LiIn₃ in P6₃/mmc / r²SCAN / theoretical density: 6.301 g/cc / mean NN distance: 3.160 Å / a-axis lattice constant: 6.455 Å / lattice parameter c: 5.133 Å / mean bond length between the In site and its 12 nearest neighbours: 3.201 Å
WMoCSi in P3m1 / GGA-PBE / heat of formation: -0.1 eV atom⁻¹
GdAgS₂ in R3m, biaxial ε_∥ = -3.6%, (0001) plane / LAK / magnetic moment per atom: 1.8 Bohr magnetons per atom
vacancy-ordered double perovskite Cs2SnCl6 in Fm-3m, at 0.5 GPa / HSE06@PBE / computed min. direct gap: 3.982 eV; vs expt.: Cs2SnCl6 (Fm-3m) at ambient pressure: optical gap = 4.89 eV (powder, diffuse reflectance)
PdPt in P3̄m1, keeping the PdNi lattice / GGA-PBEsol / computed bandgap: 0.0 eV
SnPtS₄, freestanding sheet, keeping the SnPtSe₄ lattice / r²SCAN / valence band maximum below the vacuum level: 6.6 eV
MgCdGeSiO6 in R3 / r²SCAN / theoretical density: 5.505 g/cc / mean NN distance: 1.872 Å / a-axis lattice constant: 4.949 Å / lattice parameter c: 14.23 Å / mean bond length between the Mg site and its 3 nearest neighbours: 2.043 Å
SnSi5Ge6 in Cm, -1.2% uniaxial strain along [100] / GGA-PBE / maximum distance from Sn to its first-shell neighbors: 2.629 Å / mean transverse strain ε_trans: 0.210 %
manganese monotelluride (MnTe) in Fm3̄m, biaxial ε_∥ = +1.5%, (111) plane / RPBE (remark: not the ground state) / volume: 26 A^3/atom; vs expt.: unstrained MnTe (P63/mmc): volume = 24.89 Å³/atom (diffraction)
cubic LaCuO₃, initialized in Pm-3m symmetry / SevenNet-l3i5 (machine-learned potential) / volume: 12 A^3/atom; vs expt.: LaCuO3 (P4/mmm): volume = 11.59 Å³/atom (diffraction)
TaNbN₂ in Imm2 / GGA-PBE / computed min. direct gap: 0.672 eV
InGaSe₂ in P6̄m2 / revPBE+D3(BJ) (remark: without LO-TO splitting) / ω_max(Γ): 298 1/cm
hafnium(IV) oxide (HfO₂), freestanding sheet / HSE / computed min. direct gap: 6.881 eV
MgCdSSe in P3m1, ε_[112̄0] = +2.4%, uniaxial / GGA-PBEsol / ε_s: 8
CuPt-ordered InGaP₂, ε_[0001] = +0.5%, uniaxial / PET-OMat-S (machine-learned potential) (remark: without LO-TO splitting) / ω_max(Γ): 335 1/cm; vs expt.: unstrained InGaP2 (alloy, F-43m): highest zone-centre phonon = 372 cm⁻¹ (infrared transmission)
Cd₂SSe in P4̄m2, ε_[100] = +1%, uniaxial / GGA-PBEsol / strain energy E_s: 0.108 meV per atom / uniaxial stress σ (positive in tension): 0.399 GPa